When niningerite (MgS) (uniaxially strained by +3% along [110], zero transverse strain) is calculated with PBEsol, the average distance from each atom to its closest neighbor is 2.590 Å, the shortest bond length from S to its first coordination sphere is 2.590 Å and the distance from sulfur to the furthest atom in its first coordination sphere is 2.629 Å.
We ran PBEsol on cubic NaIn2 in Fd-3m, no. 227 and found that its calculated bandgap energy is 0.00 eV.
When tetragonal TaGa3 in I4/mmm, no. 139 is calculated with r2SCAN, the mean density of states in a window of roughly ±0.2 eV centred on E_F is 0.158 states/eV per atom, the shear modulus (VRH average) is 90.87 GPa, the Young's modulus E in the Hill approximation is 224.8 GPa, the C11 is 258.5 GPa, the C12 is 109.8 GPa and the C13 is 69.10 GPa.
We ran PBE on Mo and found that its cell volume per atom is 15.8 Å³ per atom. In experiments on it, the volume is 15.57 Å³/atom (diffraction).